{"compound": "Ni3AgAl2", "space_group": "P4/mmm", "method": "r²SCAN", "computed band gap [eV]": 0.00}
{"compound": "SrScPd2Al", "space_group": "I-4m2", "system": "(100) surface, 4.3 Å film", "method": "HSE12s+SOC", "computed band gap [eV]": 0.00}
{"compound": "Mn2Fe2Pd5PtNi6", "space_group": "Fmmm", "method": "GGA-PBEsol", "computed band gap [eV]": 0.00}
{"compound": "ordered Zr0.5Ti0.5Si2", "space_group": "P-1", "system": "(010) surface, 15.1 Å film", "method": "HSEsol", "computed band gap [eV]": 0.00}
{"compound": "SrPt2As2", "space_group": "P2_1/c", "system": "(010) surface, 8.9 Å film", "method": "HSE", "computed band gap [eV]": 0.00, "measured": "bulk SrPt2As2 (incommensurate orthorhombic variant of CaBe2Ge2 type): band gap 0 eV (a metal, no gap)"}
{"compound": "TlCO2H", "system": "thin (001)-oriented layer, about 9 Å thick, with Se for the outermost O", "method": "HISS", "computed band gap [eV]": 3.09}
{"compound": "HfVSe4", "space_group": "P2_1/m", "system": "2D sheet, 1 layer", "method": "HSE06+D3(BJ)", "computed band gap [eV]": 0.00}
{"compound": "Ni3RhAl8", "space_group": "Pm-3m", "method": "mBEEF", "computed band gap [eV]": 0.00}
{"compound": "La3Pt2NiIn3", "space_group": "P-62m", "system": "(10-10) surface, 13.1 Å film", "method": "HISS", "computed band gap [eV]": 0.00}
{"compound": "Cr2AgS4", "space_group": "C2/m", "system": "(001) surface, 5.3 Å film", "method": "DFT-LDA", "computed band gap [eV]": 0.00}
{"compound": "Pt2Au", "space_group": "I4/mmm", "system": "(110) surface, 7.9 Å film", "method": "HSE", "computed band gap [eV]": 0.00}
{"compound": "RbScO2", "system": "thin (110)-oriented layer, about 10 Å thick (on the ordered crystal's own axes), with Cs for the outermost Rb", "method": "r²SCAN", "computed band gap [eV]": 3.08}
{"compound": "Au2GaSb", "space_group": "I-42d", "system": "(110) surface, 6.4 Å film", "method": "HISS", "computed band gap [eV]": 0.00}
{"compound": "Nb4C2SiGe", "space_group": "P-6m2", "method": "r²SCAN", "computed band gap [eV]": 0.00}
{"compound": "MgZrN2", "space_group": "Pnma", "system": "(001) surface, 11.1 Å film", "method": "optB86b-vdW", "computed band gap [eV]": 1.48}
{"compound": "BiIn3Se6", "space_group": "P21/m", "system": "(010) surface, 6.2 Å film", "method": "HSE12", "computed band gap [eV]": 1.54}
{"compound": "La4MgIn3", "space_group": "R-3m", "method": "HSE", "computed band gap [eV]": 0.00}
{"compound": "Ba2SbAs3P2", "space_group": "P1", "method": "r²SCAN", "computed band gap [eV]": 0.54}
{"compound": "CaNi4Si2", "space_group": "P4_2/mnm", "system": "(001) surface, 5.4 Å film", "method": "GGA-PBEsol", "computed band gap [eV]": 0.00}
{"compound": "Sc4TiIn5", "space_group": "P4/mmm", "system": "(110) surface, 4.4 Å film", "method": "r²SCAN", "computed band gap [eV]": 0.00}
{"compound": "Ru4NiSi5", "space_group": "C2/m", "method": "HISS", "computed band gap [eV]": 0.00}
{"compound": "CrMnAl2", "system": "thin (110)-oriented layer, about 10 Å thick, with Cd for the outermost Al", "method": "GGA-PBEsol", "computed band gap [eV]": 0.00}
{"compound": "LaFe", "space_group": "R-3m", "method": "HSEsol", "computed band gap [eV]": 0.00}
{"compound": "tetragonal CePdAl3", "method": "HSE", "computed band gap [eV]": 0.00, "measured": "CePdAl3 (alloy, I4mm): band gap 0 eV (metallic, no gap)"}
{"compound": "ordered Mg0.5Cd0.5Te", "space_group": "R3m", "system": "(11-20) surface, 4.6 Å film", "method": "HSE12", "computed band gap [eV]": 3.42}
{"compound": "Bi2SeTe2", "space_group": "C2/m", "method": "HSE06+D3", "computed band gap [eV]": 0.66, "measured": "Bi2SeTe2 (kawazulite, rhombohedral tetradymite-type, R-3m): band gap 0.3 eV (single crystal, 295 K, infrared reflectance with Kramers-Kronig analysis)"}
{"compound": "IrCo2Pt", "space_group": "P4/nmm", "system": "(100) surface, 3.7 Å film", "method": "r²SCAN", "computed band gap [eV]": 0.00}
{"compound": "BiInSe3", "space_group": "Pnma", "system": "(100) surface, 14.7 Å film", "method": "HISS", "computed band gap [eV]": 1.86, "measured": "BiInSe3 (alloy, R-3m): band gap 0.85 eV (film, optical)"}
{"compound": "Sr3TiAl2O9", "space_group": "P-3m1", "method": "GGA-PBEsol", "computed band gap [eV]": 0.00}
{"compound": "BaLa2Co", "space_group": "P-3m1", "method": "GGA-PBEsol", "computed band gap [eV]": 0.00}
{"compound": "HfZr2Ru3Co3Al3", "space_group": "Imm2", "method": "DFT-LDA", "computed band gap [eV]": 0.00}
{"compound": "Ni2In3", "space_group": "P-3m1", "system": "(11-20) surface, 8.7 Å film", "method": "HSE", "computed band gap [eV]": 0.00}